Experimentally, CrN (Fm-3m) has a bulk modulus of 257 GPa (powder, 300 K, synchrotron X-ray diffraction in a large-volume press) and a Young's modulus of 400 GPa (B1-NaCl). When cubic chromium(III) nitride is calculated with HSE, the bulk modulus in HSE06 is 277 GPa, the shear modulus in HSE06 is 210 GPa and the Young's modulus in HSE06 is 504 GPa.
We ran HSE06+D3 on triclinic Cr3Si4O12 [P-1] and found that its bulk modulus in HSE06 is 63 GPa, its shear modulus in HSE06 is 30 GPa and its Young's modulus in HSE06 is 77 GPa.
We ran HSE on CuTiTaO5 [P21] and found that its bulk modulus in HSE06 is 89 GPa, its shear modulus in HSE06 is 41 GPa and its Young's modulus in HSE06 is 106 GPa.
When orthorhombic Cd3SeS2 [Fdd2] is calculated with HSE, the bulk modulus in HSE06 is 56 GPa, the shear modulus in HSE06 is 18 GPa and the Young's modulus in HSE06 is 49 GPa.
We ran HSE on monoclinic ZnP4 (zinc tetraphosphide) [P21/c] and found that its bulk modulus in HSE06 is 66 GPa, its shear modulus in HSE06 is 40 GPa and its Young's modulus in HSE06 is 100 GPa.
When tetragonal InY4N5 [I4/m] is calculated with HSE, the bulk modulus in HSE06 is 172 GPa, the shear modulus in HSE06 is 113 GPa and the Young's modulus in HSE06 is 277 GPa.
When monoclinic CuAg3TeS [P21] is calculated with HSE06+D3, the bulk modulus in HSE06 is 63 GPa, the shear modulus in HSE06 is 15 GPa, the Young's modulus in HSE06 is 41 GPa, the mean sound speed is 1.55 km/s and the shear modulus of the softest plane and direction is 8.2 GPa.
We ran HSE on tetragonal MoC (molybdenum monocarbide) [I41md] and found that its bulk modulus in HSE06 is 396 GPa, its shear modulus in HSE06 is 289 GPa and its Young's modulus in HSE06 is 697 GPa.
When monoclinic CdCu2GeTe3Se [Cm] is calculated with HSE06+D3, the bulk modulus in HSE06 is 60 GPa, the shear modulus in HSE06 is 23 GPa, the Young's modulus in HSE06 is 62 GPa, the mean sound speed is 2.17 km/s and the shear modulus of the softest plane and direction is 13.8 GPa.
When orthorhombic BaB5O4 [Pmn21] is calculated with HSE, the bulk modulus in HSE06 is 148 GPa, the shear modulus in HSE06 is 102 GPa and the Young's modulus in HSE06 is 249 GPa.
We ran HSE on tetragonal GaThSi [I41md] and found that its bulk modulus in HSE06 is 107 GPa, its shear modulus in HSE06 is 41 GPa and its Young's modulus in HSE06 is 109 GPa.
We ran HSE on monoclinic Be2ZnSi3N6 [Cm] and found that its bulk modulus in HSE06 is 229 GPa, its shear modulus in HSE06 is 158 GPa and its Young's modulus in HSE06 is 385 GPa.
When monoclinic InCd5Sb2As3 [Cc] is calculated with HSE06+D3, the bulk modulus in HSE06 is 64 GPa, the shear modulus in HSE06 is 28 GPa, the Young's modulus in HSE06 is 74 GPa, the ratio of bulk to shear modulus is 2.27 and the shear modulus of the softest plane and direction is 24.4 GPa.
We ran HSE on tetragonal ZnSi3P2 [I-4] and found that its bulk modulus in HSE06 is 92 GPa, its shear modulus in HSE06 is 60 GPa and its Young's modulus in HSE06 is 149 GPa.
In experiments on CdTe (F-43m), the bulk modulus is 42.1 GPa and the shear modulus is 14.2 GPa. In experiments on CdTe (zincblende, F-43m), the Young's modulus is 37 GPa. We ran HSE06+D3 on wurtzite cadmium(II) telluride [P63mc] and found that its bulk modulus in HSE06 is 46 GPa, its shear modulus in HSE06 is 13 GPa, its Young's modulus in HSE06 is 37 GPa, its mean sound speed is 1.69 km/s and its shear modulus of the softest plane and direction is 11.2 GPa.
We ran HSE on tetragonal AlMg2AgSe4 [I-42m] and found that its bulk modulus in HSE06 is 52 GPa, its shear modulus in HSE06 is 18 GPa and its Young's modulus in HSE06 is 49 GPa.
We ran HSE on orthorhombic SnAgTe2 [Pmmn] and found that its bulk modulus in HSE06 is 53 GPa, its shear modulus in HSE06 is 21 GPa and its Young's modulus in HSE06 is 56 GPa.
When HgCdO2 [R-3m] is calculated with HSE, the bulk modulus in HSE06 is 88 GPa, the shear modulus in HSE06 is 15 GPa and the Young's modulus in HSE06 is 43 GPa.
When tetragonal Tl8KSbTe6 [I4/m] is calculated with HSE, the bulk modulus in HSE06 is 12 GPa, the shear modulus in HSE06 is 9 GPa and the Young's modulus in HSE06 is 22 GPa.
When orthorhombic Mn3KO6 [Cmcm] is calculated with HSE, the bulk modulus in HSE06 is 65 GPa, the shear modulus in HSE06 is 35 GPa and the Young's modulus in HSE06 is 90 GPa.
We ran HSE on alpha-Cu2P2O7 [C2/c] and found that its bulk modulus in HSE06 is 92 GPa, its shear modulus in HSE06 is 48 GPa and its Young's modulus in HSE06 is 123 GPa.
When Tl6Se2S [C2/m] is calculated with HSE06+D3, the bulk modulus in HSE06 is 25 GPa, the shear modulus in HSE06 is 10 GPa, the Young's modulus in HSE06 is 27 GPa, the mean sound speed is 1.19 km/s and the shear modulus of the softest plane and direction is 3.8 GPa.
When monoclinic Zn2Cd2CuNi [C2/m] is calculated with HSE, the bulk modulus in HSE06 is 97 GPa, the shear modulus in HSE06 is 42 GPa and the Young's modulus in HSE06 is 110 GPa.
When TiWN2 [P41] is calculated with HSE, the bulk modulus in HSE06 is 374 GPa, the shear modulus in HSE06 is 296 GPa and the Young's modulus in HSE06 is 702 GPa.
As measured, Fe2O3 (R-3c) has a bulk modulus of 231 GPa (powder, X-ray diffraction under hydrostatic compression below 30 kbar). As measured, Fe2O3 (hematite, R-3c) has a Young's modulus of 200 GPa (approximate). As measured, Fe2O3 (trigonal, R-3c) has a shear modulus of 93 GPa (polycrystal, 293 K, isotropic average from single-crystal data). When Fe2O3 [C2/m] is calculated with HSE06+D3, the bulk modulus in HSE06 is 92 GPa, the shear modulus in HSE06 is 39 GPa and the Young's modulus in HSE06 is 103 GPa.
Experiment gives VO2 (C2/m) a bulk modulus of 129.1 GPa (nanostructure, X-ray diffraction in a diamond anvil cell). We ran HSE on M2-phase vanadium(IV) oxide and found that its bulk modulus in HSE06 is 278 GPa, its shear modulus in HSE06 is 141 GPa and its Young's modulus in HSE06 is 362 GPa.
We ran HSE on monoclinic Ag4K2Te3 [C2/m] and found that its bulk modulus in HSE06 is 22 GPa, its shear modulus in HSE06 is 7 GPa and its Young's modulus in HSE06 is 20 GPa.
We ran HSE on triclinic Al2Ge2O7 [P-1] and found that its bulk modulus in HSE06 is 238 GPa, its shear modulus in HSE06 is 138 GPa and its Young's modulus in HSE06 is 347 GPa.
When rhombohedral VGaO3 [R3c] is calculated with HSE, the bulk modulus in HSE06 is 229 GPa, the shear modulus in HSE06 is 72 GPa and the Young's modulus in HSE06 is 195 GPa.
We ran HSE on tetragonal ordered Mg0.25Zn0.75Ni [I4/mmm] and found that its bulk modulus in HSE06 is 136 GPa, its shear modulus in HSE06 is 67 GPa and its Young's modulus in HSE06 is 172 GPa.
We ran HSE on Ag2BiIO6 [R-3] and found that its bulk modulus in HSE06 is 129 GPa, its shear modulus in HSE06 is 43 GPa and its Young's modulus in HSE06 is 117 GPa.
Experiment gives BeAl2O4 (chrysoberyl, Pnma) a bulk modulus of 242 GPa (single crystal, isothermal, pressure derivative assumed 4, static compression). Experiment gives BeAl2O4 (Pnma) a shear modulus of 160 GPa (single crystal, aggregate average of measured single-crystal elastic constants) and a Young's modulus of 446 GPa. We ran HSE on cubic BeAl2O4 (beryllium aluminium oxide) [Fd-3m] and found that its bulk modulus in HSE06 is 228 GPa, its shear modulus in HSE06 is 167 GPa and its Young's modulus in HSE06 is 402 GPa.